DFT results

YCuSn (P6_3mc) | DFT-r2SCAN | density 6.98 g/cm³ | cohesive energy 4.43 eV/atom | states at Fermi level 0.12 per eV per atom
beta-Ti3Au(1 1 0) | DFT-r2SCAN | surface energy 2.31 J/m²
yttrium trinitrate (Y(NO3)3) (P2_1/c) | DFT-HSE06 | calculated band gap 5.37 eV
LaCoAl4 (Pmma) | r²SCAN+DMFT at 600 K with a fixed double counting | magnetic ions' share of the states at the poorer edge of the gap by DMFT, taken as 0 if there is no gap or a wide band sets it 0.00 %
Bi3SeS2(0001) (P-3m1) | r²SCAN+D4 | work function 4.98 eV
Cs2MnS2 (Ibam) | r²SCAN+DMFT at 600 K | magnetic ions' share of the states at the poorer edge of the gap by DMFT, taken as 0 if there is no gap or a wide band sets it 23 %
Mg2Cu (Fddd) | DFT-r2SCAN | volume 17.6 Å³ per atom [expt.: volume = 18.22 Å³/atom (diffraction)]
NaGeBO4 (I-4) | DFT-r2SCAN | shear modulus 50 GPa | Young's modulus 129 GPa
CaMnSe2 (P3m1) | DFT-r2SCAN | formation energy -1.51 eV per atom
alpha-zinc pyrovanadate | DFT-r2SCAN | net magnetic moment 0.00 μB per atom
Ga2Si2O7 (C2/c) | DFT-HSE06 | calculated least direct gap 5.94 eV
ZnAlSbTe (P3m1) | G0W0@HSE06 | least direct gap by G0W0 from HSE06 1.83 eV | excess of the least direct gap over the band gap by G0W0 from HSE06 0.00 eV
AgBSe2 (I-42d) | the Wannier-Mott model (on r²SCAN's masses and permittivity) (remark: by the Wannier-Mott model) | calculated binding energy of the exciton that the optical gap counts 0.04 eV
CdGaAlTe4 (I-4) | DFT-r2SCAN | net magnetic moment 0.00 μB per atom
PbCuF6 (P-1) | DFT-HSE06 | calculated least direct gap 2.84 eV
brownmillerite (C4AF) | r²SCAN+U | density 3.73 g/cm³ | energy above competing phases -1 meV/atom [expt.: density = 3.74 g/cm³ (brownmillerite)]